{"formula": "TiWO5", "sg": "Amm2", "case": "-0.8% uniaxial strain along [010]", "xc": "BLYP", "volume [Å³ per atom]": 13.6}
{"formula": "RuAs", "sg": "Pnma", "xc": "DFT-r2SCAN", "volume [Å³ per atom]": 15.2}
{"formula": "tin selenide", "sg": "#62", "case": "with the lattice vectors of GeSe", "xc": "rev-vdW-DF2", "density of states within about 0.4 eV of the Fermi level [states/eV per atom]": 0.086}
{"formula": "BiLi2SbO6", "sg": "#146", "xc": "MACE-MPA-0 (machine-learned potential)", "volume [Å³ per atom]": 12.4}
{"formula": "NbTi7", "sg": "#229", "xc": "PET-MAD-S 1.6 (machine-learned potential)", "volume [Å³ per atom]": 17.4}
{"formula": "cubic barium zirconate", "case": "-1% [111] uniaxial strain", "expt.": "unstrained BaZrO3 (Pm-3m): volume 14.73 Å³/atom (diffraction)", "xc": "DFT-PBEsol", "volume [Å³ per atom]": 14.6}
{"formula": "HZO", "sg": "#65", "case": "+0.8% [001] uniaxial strain", "xc": "DFT-PBEsol", "lowest optical phonon at the zone centre (negative if imaginary) [cm⁻¹]": 108.1, "mean electronic relative permittivity": 4.948, "long-wavelength refractive index (mean over directions)": 2.224}
{"formula": "Si7C3Ge4", "sg": "#44", "case": "at p = 10 GPa", "xc": "DFT-PBEsol", "longest distance from Ge to its first shell of neighbours [Å]": 2.287, "change in volume [%]": -7.042}
{"formula": "rock-salt CaO", "sg": "Fm-3m", "expt.": "density 3.37 g/cm³ (298 K), a = 4.811 Å (cubic, powder, phase in biochar gasified at 700 C, XRD Rietveld refinement)", "xc": "DFT-r2SCAN", "density [g/cm³]": 3.354, "mean distance to the nearest neighbour [Å]": 2.403, "lattice constant a [Å]": 4.807, "mean distance from the Ca site to its 6 nearest neighbours [Å]": 2.403}
{"formula": "MnPd2As", "sg": "Fm-3m", "xc": "MS2", "remark": "doubtful: it includes the strain energy of another functional's geometry", "energy of formation [eV per atom]": -0.34}
{"formula": "KLiTa2O6", "sg": "Cmmm", "xc": "DFT-PBE", "remark": "doubtful", "hole mass (harmonic mean over directions) [m_e]": 1.604}
{"formula": "CSi3", "sg": "#12", "xc": "PET-MAD-S 1.6 (machine-learned potential)", "volume [Å³ per atom]": 14.6}